Computed values

ordered Ga₀.₅Al₀.₅As (112̄0) surface in P3m1, trigonal, 10.0 Å slab by PBE+D4 → EA 3.96 eV
CdCl₂ in R3̄m, rhombohedral, freestanding sheet, 1-layer by LDA → calculated electronic band gap 3.84 eV [experimental value: bulk CdCl2 (R-3m): band gap 6.4 eV (single crystal, near-normal-incidence reflectance)]